Simulation summary

r2SCAN+D3(BJ) predicts that a two-dimensional structure of monoclinic ordered Hf0.5Zr0.5S1.25Te0.75 (Pm) (1 layer) has an electron affinity (EA) of 5.12 eV. r2SCAN+D3(BJ) predicts that monoclinic Ga2AlTe3 (C2/m) has a directionally averaged hole effective mass (harmonic mean) of 0.579 m_e. LDA gives orthorhombic IrPTe (Pbca) (remark: doubtful: it includes the strain energy of another functional's geometry) a formation energy per atom of -0.53 eV/atom. MS-PBEl gives Br substituting for S (site 3 of 6) in Sb3AsS6 (P21/m) (1 in 24) a calculated maximum bandgap in the neighbourhood of the Fermi energy of 0.507 eV and a calculated energy gap between occupied and unoccupied states of 0.000 eV. OFR2 gives a neutral Al vacancy (site 2 of 2) in In3Al3B2N8 (Cmm2) (32-atom cell) a net μ_spin per cell of 3 μB and a maximum local spin moment of 0.466 μB. HSE gives the orthorhombic Pd3Ge (010) surface (Pnma) (11.6 Å film) a work function of 4.44 eV. HSE gives Au substituting for Ni in CoNi2Ga6 (P-3m1) (1 in 8) a near-Fermi-level density of states (DOS, window half-width ≈ 0.4 eV) of 0.387 states/eV per atom. r²SCAN gives the gamma-MnO2 (001) surface (C2/m) (19.6 Å film) (remark: not the ground state) an E_vac − E_VBM of 7.33 eV. HSE gives an I_{Br} center (5-fold site) in orthorhombic Li2MgBr4 (Cmmm) (12.5% I) a calculated maximum bandgap in the neighbourhood of the Fermi energy of 5.204 eV and a calculated energy gap between occupied and unoccupied states of 5.204 eV. r²SCAN predicts that the monoclinic In5GaSb6 (100) surface (C2) (20.5 Å film) has a mean nearest-neighbor separation of 2.764 angstrom, a film thickness measured between the outermost atomic centers of 19.01 angstrom and a shortest interatomic distance d_min of 2.671 angstrom. mBEEF predicts that Pd6AuSn (P-6m2) has a near-Fermi-level density of states (DOS, window half-width ≈ 0.4 eV) of 0.921 states/eV per atom. rMS-RPBEl gives Mg4NiAu2 (R-3m) a near-Fermi-level density of states (DOS, window half-width ≈ 0.2 eV) of 0.360 states/eV per atom. HSE gives a neutral Zr_{i} center in hexagonal Zr3VC2 (P63/mmc) (36-atom cell) (remark: not the ground state) a near-Fermi-level density of states (DOS, window half-width ≈ 0.4 eV) of 0.358 states/eV per atom, a spin polarization P close to the Fermi level of -6.67 %, a net μ_spin per cell of 9.989 μB and a maximum local spin moment of 2.280 μB. DD-PBE0 predicts that Te substituting for S (site 2 of 8) in Ag2CdZn3Ga2S8 (P1) (1 in 16) has a calculated maximum bandgap in the neighbourhood of the Fermi energy of 2.514 eV and a calculated energy gap between occupied and unoccupied states of 2.514 eV. r²SCAN predicts that a neutral Y_{i} center in rhombohedral LaYPS (R3m) (52-atom cell) has a displacement d_max of the most displaced host atom of 0.498 angstrom. HSE gives the orthorhombic SrMg2Rh (001) surface (Cmcm) (16.0 Å film) a near-Fermi-level density of states (DOS, window half-width ≈ 0.2 eV) of 0.389 states/eV per atom. LAK predicts that cubic ordered Co2FeSi0.75Ge0.25 (Pm-3m) has a near-Fermi-level density of states (DOS, window half-width ≈ 0.4 eV) of 0.165 states/eV per atom, a spin polarization P close to the Fermi level of 81.19 %, a maximum local spin moment of 3.153 μB and an energy relative to the composition-weighted average of Co2FeSi and Co2FeGe in their Fm-3m forms of 2.509 meV atom⁻¹. HSE predicts that the orthorhombic BaSrCdAs2 (010) surface (Cmc21) (8.7 Å film) has an E_vac − E_VBM of 2.92 eV. HSE predicts that the (010) surface of Sc3AsTe (P21/m) (7.9 Å film) has a near-Fermi-level density of states (DOS, window half-width ≈ 0.2 eV) of 0.445 states/eV per atom. vdW-DF2 gives the trigonal CoNiCuAl2 (11-20) surface (P3m1) (5.9 Å film) a surface energy σ of 1.35 J/m^2. r²SCAN gives Ag substituting for Pd in Nb2Pd (P4/nmm) (1 in 8) a ΔE_sub of 1.09 eV. HSE predicts that tetragonal ZrSnO4 (I-4m2) has a calculated bandgap of 5.03 eV. HSE predicts that the (010) surface of AlBN2 (Pc) (16.9 Å film) has a mean nearest-neighbor separation of 1.558 angstrom, a film thickness measured between the outermost atomic centers of 15.12 angstrom and a shortest interatomic distance d_min of 1.451 angstrom. When ZnTe (P63mc) is measured, the band gap is 2.3 eV (nanostructure, micro-photoluminescence of single nanowires at room temperature). DSH gives a Fe_{Zn} center in hexagonal ZnTe (P63mc) (1 in 18) (remark: doubtful) a calculated maximum bandgap in the neighbourhood of the Fermi energy of 2.573 eV and a calculated energy gap between occupied and unoccupied states of 2.573 eV.